Simulation summary

r²SCAN run on Be-Al compound BeAl7 (Fm-3m) finished: volume = 15.1 Å³ per atom
r²SCAN run on Li2CN2 (I4/mmm) finished: density = 1.54 g/cm³, energy above competing phases = -366 meV/atom, cohesive energy = 4.83 eV/atom [observed: density = 1.51 g/cm³ (tetragonal)]
r²SCAN run on barium hafnium titanium oxide (Ba2HfTiO6) (P4/mmm) finished: bulk modulus = 174 GPa
strained cells' levels (r²SCAN, without spin-orbit coupling) run on copper gold aluminum telluride (CuAuAl2Te4) (I-4), temperature: 600, bands: hse06, carriers: electrons, doping: 19 finished: electrons' deformation potential = 6.9 eV
r²SCAN+U with the gap of HSE06, with independent particles run on zircon-type ScVO4 (I41/amd) finished: film's extinction coefficient k at 248 nm = 0.25, film's refractive index n at 248 nm = 3.08
r²SCAN run on calcium titanium oxide (CaTiO3) (Pca21) finished: energy of formation = -3.45 eV per atom [observed: CaTiO3 (Pnma): formation enthalpy = -1661 kJ/mol (298 K, Kubaschewski's thermochemical tables)]
r²SCAN run on normal spinel MgGa2O4, temperature: 300 finished: lattice thermal conductivity in its best direction at 300 K by the Boltzmann equation in r2SCAN = 22.45 W/(m K), mean lattice thermal conductivity with one isotope of each element at 300 K by the Boltzmann equation in r2SCAN = 22.70 W/(m K), share of the heat-carrying phonons' scattering that is by four-phonon collisions at 300 K by the Boltzmann equation in r2SCAN = 3.1 %, free path beyond which half of the heat is carried at 300 K by the Boltzmann equation in r2SCAN = 147.9 nm, lattice thermal conductivity along a at 300 K by the Boltzmann equation in r2SCAN = 22.45 W/(m K), lattice thermal conductivity along b at 300 K by the Boltzmann equation in r2SCAN = 22.45 W/(m K) [observed: thermal conductivity = 16.26 W/(m K) (spinel, single crystal, 298 K)]
HSE run on AlBP2 (I-42d) finished: volume = 15.6 Å³ per atom
r²SCAN run on Cs4BiSb3 (P-1) finished: calculated least direct gap = 0.78 eV
r²SCAN+D4 run on cadmium sulfide (CdS) (P63/mmc) finished: volume = 23.9 Å³ per atom [observed: CdS (F-43m): volume = 24.81 Å³/atom (diffraction)]
r²SCAN run on magnesium hafnium nitride (MgHf3N4) (Pm-3m) finished: spin polarisation of the current, negative for the minority spin = 0.00 %, lowest plasma frequency of any direction = 6.72 eV, highest plasma frequency of any direction = 6.72 eV, resistivity times mean free path = 12.7 10⁻¹⁶ Ω m², resistivity times mean free path, along the best axis = 12.7 10⁻¹⁶ Ω m², resistivity times mean free path, along the worst axis = 12.7 10⁻¹⁶ Ω m²
r²SCAN run on Nb6IrSi (Pm-3), (211) surface finished: surface energy = 2.42 J/m²
r²SCAN+U run on mercury neptunium oxide (HgNpO4) (Cmmm) finished: largest atomic moment = 0.84 μB, magnetisation = 0.00 T, lead of parallel spins over the best other order = -3 meV per magnetic atom
phonons alone in r²SCAN, at 300 K run on YB2C2 (Pbam) finished: mean free path of electrons at 300 K in r2SCAN, with any correction for spin-orbit coupling = 10.9 nm, phonon-limited resistivity at 300 K = 17.15 μΩ cm
HSE run on bismuth niobium oxide (BiNbO4) (C2/c) finished: calculated least direct gap = 3.81 eV [observed: BiNbO4 (P-1): band gap = 3.36 eV (powder, diffuse reflectance)]
r²SCAN run on Cs2ZnTe2 (Ibam), temperature: 300 finished: lattice thermal conductivity in its best direction at 300 K by the Boltzmann equation in r2SCAN = 1.23 W/(m K), mean lattice thermal conductivity with one isotope of each element at 300 K by the Boltzmann equation in r2SCAN = 0.72 W/(m K), share of the heat-carrying phonons' scattering that is by four-phonon collisions at 300 K by the Boltzmann equation in r2SCAN = 9.9 %, free path beyond which half of the heat is carried at 300 K by the Boltzmann equation in r2SCAN = 18.4 nm, lattice thermal conductivity along a at 300 K by the Boltzmann equation in r2SCAN = 0.54 W/(m K), lattice thermal conductivity along b at 300 K by the Boltzmann equation in r2SCAN = 0.40 W/(m K)
a learned potential, quasi-harmonic to first order, on a structure that the potential relaxed and DFT didn't run on MgMnNi4SnGe (F-43m) finished: mean linear thermal expansion at 300 K by a learned potential = 16.4 10⁻⁶/K, mean linear thermal expansion from 300 to 1000 K by a learned potential = 17.0 10⁻⁶/K, mean Grüneisen parameter at 300 K by a learned potential = 2.25, thermal pressure coefficient at 300 K by a learned potential = 6.64 MPa/K, thermal expansion along a at 300 K by a learned potential = 16.4 10⁻⁶/K, thermal expansion along b at 300 K by a learned potential = 16.4 10⁻⁶/K
r²SCAN run on Mg-Ru-Ir compound MgRu2Ir3 (P4mm) finished: resistivity at 300 K of a square wire 8 nm wide in r2SCAN = 17.0 μΩ cm
r²SCAN run on strontium copper silicide (SrCu2Si) (R-3m), (10-17) facet finished: surface energy = 1.02 J/m²
r²SCAN+rVV10 run on lithium silver bismuth antimonide (Li8Ag4BiSb3) (P-43m) finished: volume = 18.2 Å³ per atom
r²SCAN+U run on lanthanum molybdenum oxide (La3Mo2O10) (P1) (remark: without scattering by spins) finished: lattice thermal conductivity along a at 300 K by the Boltzmann equation in r2SCAN+U = 2.60 W/(m K), lattice thermal conductivity along b at 300 K by the Boltzmann equation in r2SCAN+U = 2.25 W/(m K), lattice thermal conductivity along c at 300 K by the Boltzmann equation in r2SCAN+U = 2.16 W/(m K), lattice thermal conductivity in its best direction at 300 K by the Boltzmann equation in r2SCAN+U = 2.65 W/(m K), mean lattice thermal conductivity with one isotope of each element at 300 K by the Boltzmann equation in r2SCAN+U = 2.28 W/(m K)
r²SCAN+U run on silver vanadium oxide (Ag3VO4) (C2/c) finished: volume = 14.5 Å³ per atom [observed: volume = 14.58 Å³/atom (100 K, diffraction)]
r²SCAN run on hP12-WB2 (P63/mmc) finished: bulk modulus = 337 GPa [observed: bulk modulus = 349 GPa (powder, ultrasonic)]
r²SCAN+rVV10 run on germanane (GeH) (P-3m1) finished: net moment = 0.00 μB per atom
r²SCAN run on thorium arsenide (Th3As4) (Pnma), (102) facet finished: surface energy = 0.97 J/m²
r²SCAN run on CdPtS3 (R-3) finished: energy of formation = -0.48 eV per atom
r²SCAN+rVV10 run on HgCdZn (P3m1) finished: net moment = 0.00 μB per atom
Boltzmann equation in r²SCAN+rVV10 run on PbInSeI (P21/m) finished: mean width of the phonons, as a share of their frequency, at 300 K by the Boltzmann equation in r2SCAN = 8.50 %
DD-r²SCANH with spin-orbit coupling run on Mg3GeSb4(BF4)4F18 (R-3) finished: calculated band gap = 9.41 eV
r²SCAN run on Al6SiTe3O20 (Cmmm), (100) facet finished: ionization potential = 7.24 eV
Boltzmann equation in PET-MAD, on a structure that the potential relaxed and DFT didn't run on Pb2Y2O7 (Fd-3m), temperature: 300, grain: 50 finished: mean lattice thermal conductivity in grains of 50 nm at 300 K by the Boltzmann equation in a learned potential = 2.49 W/(m K)
r²SCAN+rVV10 run on GeSiTe2 (R3m) finished: energy of formation = 0.10 eV per atom